Calculated properties

We ran HSE06@PBE on the (11-20) surface of Sr2CaF6 [P-3m1] (3.9 Å film) and found that its theoretical smallest direct gap is 7.899 eV. We ran HSE06@PBE on a neutral S-on-Mo antisite (S_Mo) in a sheet of molybdenum disulphide (MoS2) (36-atom simulation cell) and found that its ionization energy is 5.60 eV. We ran SevenNet-0 (machine-learned potential) on Si-site Ge (Ge_Si) (site 2 of 2) in HfZrSi2O8 [I-4m2] (sublattice concentration 1/8) and found that its substitution energy is 3.70 eV. When In8AlGaAs10 [Pm] is calculated with LDA (remark: doubtful: it includes the strain energy of another functional's geometry), the energy of mixing from In4GaAs5 and In4AlAs5 in the R3m structure is 0.370 meV/atom. When a neutral vacant S site (Va_S) (next to 4 Pb and 2 Sn) in SnPb3S4 [Cmmm] (32-atom supercell, referenced to the pure elements) is calculated with PET-OMat-S (machine-learned potential), the formation energy is 2.04 eV. When a sheet of Zr2Pt2SeS7 is calculated with GFN1-xTB (tight binding) (remark: doubtful: the cell and its end members may not have kept one structure), the energy of mixing from Pt4SeS7 and Zr4SeS7 as such sheets is -158.4 meV/atom. We ran HSE06@PBE on an atomically thin sheet of InB2N3 and found that its electron affinity is 1.58 eV. When Li3Zn2SbO6(010) surface [C2/m] (film thickness 9.0 Å) is calculated with LDA, the ionization energy is 6.05 eV. We ran HSE06@PBE on the (11-20) surface of B2NP [P3m1] (5.8 Å film) and found that its electron affinity is 4.11 eV. When a neutral vacant Te site (Va_Te) (3-fold site) in pilsenite (Bi4Te3) (Te-rich environment, 28 atoms per supercell) is calculated with LDA (remark: doubtful: it includes the strain energy of another functional's geometry), the formation energy is 1.91 eV. We ran LDA on a neutral vacant Ga site (Va_Ga) (site 2 of 2) in Ga2InN3 [P3m1] (24-atom simulation cell) (remark: doubtful: the moment doesn't fit the electron count, so bands are partly filled on this k-mesh) and found that its net spin moment of the cell is 2.835 μB and its largest spin moment on one atom is 0.744 μB. When an atomically thin sheet of 4Hb-tantalum diselenide (4L) is calculated with optB86b-vdW, the density of states within about 0.2 eV of the Fermi level is 0.629 states/eV per atom. We ran MS2 on ScAlSi2O7 [C2] (remark: doubtful) and found that its hole mass (harmonic mean over directions) is 2.635 m_e. We ran r²SCAN on a neutral vacant Lu site (Va_Lu) in RbLuO2 [R-3m] (28-atom supercell, referenced to the pure elements) and found that its formation energy is 13.14 eV. Experimentally, Y2Si2O7 (C2/m) has a = 6.875, b = 8.97, c = 4.721 Å (powder diffraction, on the paper's own axes) and a density of 4.02 g/cm³ (β, theoretical (X-ray) density). When thortveitite-type yttrium pyrosilicate is calculated with GGA-PBEsol, the lattice constant a is 6.859 Å, the lattice constant b is 8.961 Å, the lattice constant c is 4.748 Å, the density is 4.023 g/cm³, the mean distance to the nearest neighbour is 1.752 Å and the β of the conventional cell is 101.8 °. We ran GGA-PBEsol on Fe3CoNi3(100) surface [Imm2] (film thickness 6.2 Å) and found that its magnetic moment is 1.70 μB per atom. We ran rev-vdW-DF2 on an atomically thin sheet of ordered InTe0.5Se0.5 [P6_3mc] (1 monolayer) and found that its theoretical smallest direct gap is 1.048 eV. We ran WC on the (110) surface of InBi [F-43m] (7.3 Å film) (remark: doubtful) and found that its work function is 4.03 eV. When a neutral Mg-on-Ti antisite (Mg_Ti) in normal spinel magnesium orthotitanate [Fd-3m] (28-atom supercell, referenced to the pure elements) is calculated with r²SCAN (remark: doubtful: it includes the strain energy of another functional's geometry), the formation energy is 7.36 eV. When Ta4Nb4CP7 [Imm2] is calculated with GGA-PBE, the mean distance from C to its 6 nearest neighbours is 2.392 Å. Measurements on ZnTe (cubic) find an ionisation energy of 5.76 eV (298 K, photoelectric threshold). We ran HSE06@PBE on the (11-20) surface of wurtzite ZnTe [P63mc] (4.3 Å film) and found that its ionization energy is 6.16 eV. We ran GGA-PBEsol on RuIr(11-20) surface [P-6m2] (film thickness 5.4 Å) and found that its work function is 4.81 eV. When C-site P (P_C) (next to 6 Ta) in TaNbCN [P3m1] (sublattice concentration 1/8) is calculated with GGA-PBEsol, the density of states within about 0.4 eV of the Fermi level is 0.365 states/eV per atom. We ran PBEsol+D3(BJ) on an atomically thin sheet of copper iodide (CuI) [P3m1] (2L) and found that its hole mass (harmonic mean over directions) is 0.498 m_e. When AgAl3(010) surface [R-3m] (film thickness 5.8 Å) is calculated with r²SCAN, the density of states within about 0.2 eV of the Fermi level is 0.373 states/eV per atom. We ran BLYP+D3 on Rb2Mg2Br3I3 [P-6m2] and found that its elastic constant C33 is 49.01 GPa, its elastic constant C44 is 4.79 GPa, its highest zone-centre vibration of the computed cell is 296.6 cm⁻¹, its Poisson's ratio (Hill average) is 0.307, its longitudinal speed of sound in a polycrystal is 2.963 km/s and its transverse speed of sound in a polycrystal is 1.563 km/s. When ThCr2Si2-type BaRh2As2(101) surface (film thickness 7.7 Å) is calculated with GGA-PBEsol, the work function is 3.79 eV. We ran LDA on CoNiSi4(100) surface [Pmmn] (film thickness 7.6 Å) and found that its work function is 5.15 eV. We ran MACE-MPA-0 (machine-learned potential) on a neutral vacant Sn site (Va_Sn) in Zr5CuSn3 [P6_3/mcm] (36-atom supercell, referenced to the pure elements) and found that its formation energy is 3.57 eV. When L10 AuCu(110) surface (film thickness 8.1 Å) is calculated with WC, the density of states within about 0.2 eV of the Fermi level is 0.310 states/eV per atom. We ran WC on fcc cobalt(110) surface (film thickness 8.6 Å) and found that its magnetic moment is 1.68 μB per atom. We ran r²SCAN on the (110) facet of niobium nitride (NbN) [I4_1md] (film thickness 13.4 Å) and found that its electron affinity is 2.48 eV.